Simulation summary

According to LDA, O6SnSr2Ti in I4/m, No. 87 ((100) in-plane biaxial strain of -1.5%, no out-of-plane cell relaxation) has a theoretical minimum direct band gap of 3.250 eV.

At the WC level, ZrTiO4 (zirconium titanate) in Pmma, No. 51 (uniaxial strain ∥ [010]: +1.5%) shows a theoretical minimum direct band gap of 2.165 eV. Measurements on unstrained ZrTiO4 (alloy, Pbcn) find a band gap of 3.65 eV (diffuse reflectance at room temperature).

According to GGA-PBE, O4Se2Ti3 in C2, No. 5 ((001)-plane biaxial strain: +1.5%) has a theoretical minimum direct band gap of 1.379 eV.

According to GFN1-xTB (tight binding), S3Se5W4 in P3m1, No. 156 has a theoretical minimum direct band gap of 1.553 eV.

According to GW (G0W0 from PBE), Ga3InO6 in R3, No. 146 (uniaxial strain ∥ [0001]: +1.5%) has a theoretical minimum direct band gap of 3.812 eV. As measured, In0.5Ga1.5O3 (alloy, monoclinic beta-Ga2O3 type (dominant), C2/m) has a band gap of 4.55 eV (film).

At the PBE0@PBE level, MoO6W in P4cc, No. 103 ((100)-plane biaxial strain: -1.5%) shows a theoretical minimum direct band gap of 3.077 eV.

At the GW (G0W0 from PBE) level, Cs2NaCl3 in P-3m1 shows a theoretical minimum direct band gap of 7.371 eV.

At the HSE06@PBE level, BaHf3LaLiO9 in P3m1, No. 156 shows a theoretical minimum direct band gap of 5.940 eV.

At the HSE level, As3Ga4Sb in P-43m, No. 215 shows a theoretical minimum direct band gap of 0.684 eV. In the lab, GaAs0.75Sb0.25 (alloy, F-43m) shows a band gap of 1.08 eV (film, 300 K, photoemission).

At the HSE level, a sheet of WS2 shows a theoretical minimum direct band gap of 2.469 eV.

At the HSE06@PBE level, HfZrO4 (HZO) in Pc, No. 7 ((001) in-plane biaxial strain of +1.6%, no out-of-plane cell relaxation) shows a theoretical minimum direct band gap of 6.119 eV.

According to HSE, ScGa3C3 in P63/mmc has a theoretical minimum direct band gap of 2.425 eV.